Calculated properties

Calculations on monoclinic ordered MoS0.5Se1.5 [C2/m, no. 12] with PBE+D3(BJ) yield a unit cell dimension a of 25.77 Å, a unit cell dimension b of 3.243 Å, a unit-cell parameter c of 5.613 Å, a crystallographic density Dx of 6.675 g cm⁻³, a mean nearest-neighbour distance of 2.463 Å and a conventional unit-cell parameter β of 102.1 °.
With PBEsol, we obtain for the (100) surface of MgAg3 [I4/mmm] (8.2 Å film) (remark: doubtful) a DOS within ~0.2 eV of EF of 0.321 states/eV per atom.
Calculations on rock-salt CaTe [Fm-3m] with PBEsol yield a formation energy from the elements of -1.65 eV atom⁻¹. When it is measured, the formation enthalpy is -263.6 kJ/mol (B1, 298.15 K).
With PBEsol, we obtain for a neutral Si interstitial in orthorhombic magnesium silicon nitride (32-atom cell) a calculated largest energy gap near the Fermi level of 1.421 eV and a calculated gap between the highest occupied and lowest unoccupied levels of 1.421 eV. As measured, undoped MgSiN2 (wurtzite-type superstructure, orthorhombic, Pna21) has a band gap of 5.6 eV (powder, X-ray absorption and emission spectroscopy).
Calculations on a (0 0 1) slab of rock-salt indium(III) arsenide (8.6 Å film) with PBE yield an E_vac − EF of 4.69 eV. As measured, InAs (zincblende, F-43m) has a work function of 4.55 eV.
With PBEsol, we obtain for a neutral vacant O site (site 6 of 6) in orthorhombic tungsten rhenium oxide WReO6 [Cmmm, no. 65] (24-atom cell) a DOS within ~0.4 eV of EF of 0.273 states/eV per atom.
Calculations on a neutral vacant O site (site 4 of 8) in monoclinic zinc gallium aluminum oxide Zn2GaAl3O8 [Cm, no. 8] (28-atom cell, from the pure elements) with SevenNet-0 (machine-learned potential) yield a formation energy E_f of 3.99 eV.
With PET-OMat-S (machine-learned potential), we obtain for tetragonal intermetallic CoAgAl2 [P4/mmm, no. 123] (remark: without LO-TO splitting) a top zone-centre optical mode of 352 cm^-1.
With PBE+D4, we obtain for monoclinic gallium aluminum arsenide GaAl6As7 [Cm, no. 8] a calculated largest energy gap near the Fermi level of 1.221 eV and a calculated gap between the highest occupied and lowest unoccupied levels of 1.221 eV.
Calculations on a neutral vacant S site (site 3 of 3) in a sheet of SnPt2S3Se3 (27-atom cell, from the pure elements) with PBEsol yield a formation energy E_f of 2.17 eV.
With PBEsol, we obtain for orthorhombic Tl2BiAsCl8 [Immm, no. 71] a crystallographic density Dx of 4.266 g cm⁻³, a mean nearest-neighbour distance of 2.624 Å, a unit cell dimension a of 7.903 Å, a unit cell dimension b of 9.717 Å, a unit-cell parameter c of 9.895 Å and an average distance d_avg from Bi to the 6 nearest atoms of 2.726 Å.
With PBE, we obtain for the (001) surface of ZrNi4As2 [P42/mnm] (9.3 Å film) a DOS within ~0.2 eV of EF of 0.824 states/eV per atom.